{"formula": "CdZnSSe", "sg": "P3m1, #156", "case": "(112̄0) face, 4.1 Å thick film", "xc": "PBE", "surface energy per unit area [J/m2]": 0.16}
{"formula": "MoO3-II", "sg": "P21/m", "case": "sheet, 2 layers", "experimental value": "bulk MoO3 (orthorhombic, Pnma): band gap = 3.03 eV (powder, UV-vis diffuse reflectance)", "xc": "LDA", "theoretical energy band gap [eV]": 1.61}
{"formula": "Zr₂SSeTe₂", "sg": "P3m1, #156", "case": "Br at the Te position (Br_Te) (site 1 of 2), 1 in every 8 substituted", "xc": "PBE+D3(BJ)", "mean density of states in a window of roughly ±0.4 eV centred on E_F [states/eV per atom]": 0.490}
{"formula": "Ba₂RuTaO₆", "sg": "Fm3̄m, #225", "xc": "PBEsol", "mean density of states in a window of roughly ±0.4 eV centred on E_F [states/eV per atom]": 0.316, "spin polarisation in the vicinity of the Fermi level [%]": -51.98, "largest local spin magnetic moment μ_spin [μ_B]": 0.705}
{"formula": "Y₂Sc₂InN₅", "sg": "I4/mmm, #139", "case": "(110) face, 9.5 Å thick film", "xc": "LDA", "remark": "doubtful: it includes the strain energy of another functional's geometry", "surface energy per unit area [J/m2]": 1.19}
{"formula": "Zn₂BiNbN₄", "sg": "Pm, #6", "case": "Sn at the Bi position (Sn_Bi), at a (010) biaxial strain of -0.75% (ordered structure's axes), site fraction 1/4", "xc": "PBEsol", "substitutional energy [eV]": -0.58}
{"formula": "ZrTiN₂", "sg": "R3̄m, #166", "case": "neutral Ti antisite on the Zr site (Ti_Zr), simulation box of 28 atoms", "xc": "PBE", "mean density of states in a window of roughly ±0.4 eV centred on E_F [states/eV per atom]": 0.409}
{"formula": "BiSb3Te6", "sg": "Cm", "case": "sheet, 1 layer", "xc": "LDA", "EA [eV]": 4.51}
{"formula": "AlGaV₂Se₈", "sg": "C2, #5", "xc": "PBEsol", "volume [A^3/atom]": 25.2}
{"formula": "TiTaRu₂", "sg": "P4/mmm, #123", "case": "(110) face, 8.7 Å thick film", "xc": "PBE", "workfunction [eV]": 4.63}
{"formula": "AlB₃P₂Sb₂", "sg": "Cmm2, #35", "case": "Se at the P position (Se_P), 1 in every 8 substituted", "xc": "r²SCAN", "substitutional energy [eV]": 0.93}
{"formula": "CsKO", "sg": "F4̄3m, #216", "case": "(110) face, 9.3 Å thick film", "xc": "LDA", "EA [eV]": 1.39}
{"formula": "CoAg₃Al₆", "sg": "P3m1, #156", "case": "Pb at the Al position (Pb_Al) (next to 1 Co), 1 in every 18 substituted", "xc": "LAK", "mean density of states in a window of roughly ±0.4 eV centred on E_F [states/eV per atom]": 0.274}
{"formula": "AgInAsI", "sg": "R3m, #160", "case": "(112̄0) face, 6.5 Å thick film", "xc": "PET-OMat-S+D3(BJ) (machine-learned potential)", "surface energy per unit area [J/m2]": 0.43}
{"formula": "InB₃P₂Sb₂", "sg": "R3m, #160", "case": "(112̄0) face, 7.4 Å thick film", "xc": "r²SCAN", "surface energy per unit area [J/m2]": 0.66}
{"formula": "CoCu", "sg": "P6̄m2, #187", "case": "(112̄0) face, 4.9 Å thick film", "xc": "PBEsol", "workfunction [eV]": 4.55}
{"formula": "Rb₂PbSnCl₆", "sg": "P4/m, #83", "xc": "PBE", "remark": "doubtful: it includes the strain energy of another functional's geometry", "formation energy from the elements [eV per atom]": -1.49}
{"formula": "BiSb3Se3Te3", "sg": "Cm", "case": "As substituting for Se (site 2 of 3), 1 in 9", "xc": "PBE+D3(BJ)", "cell length a [Å]": 7.191, "cell parameter along the b axis [Å]": 4.149, "unit-cell parameter c [Å]": 19.49, "average of the 3 shortest interatomic distances from the doping site [Å]": 2.788, "relative variation of the volume per atom [%]": -1.105}
{"formula": "KC", "sg": "Immm, #71", "case": "(100) face, 9.3 Å thick film", "xc": "PBE+D3", "EA [eV]": 0.79}
{"formula": "NaYS2", "sg": "R-3m", "case": "(11-20) surface, 4.0 Å film", "xc": "optB88-vdW", "EA [eV]": 2.90}
{"formula": "BAl2P2As", "sg": "Imm2", "case": "(100) surface, 3.7 Å film", "xc": "PBEsol", "surface energy per unit area [J/m2]": 0.78}
{"formula": "InBr₃", "sg": "C2/m, #12", "case": "atomically thin sheet, layer number N = 1", "xc": "r2SCAN+D3(BJ)", "remark": "doubtful", "hole eff. mass (directional harmonic avg.) [m_e]": 0.966}
{"formula": "FePdNi", "sg": "Imm2, #44", "case": "(010) face, 7.0 Å thick film", "xc": "PBEsol", "average nearest-neighbor distance [Å]": 2.465, "distance between the top and bottom atomic planes of the slab [Å]": 5.298, "shortest nearest-neighbor distance [Å]": 2.422}
{"formula": "Na₂Au", "sg": "I4/mcm, #140", "case": "(101) face, 8.8 Å thick film", "xc": "PBE+D4", "workfunction [eV]": 2.80}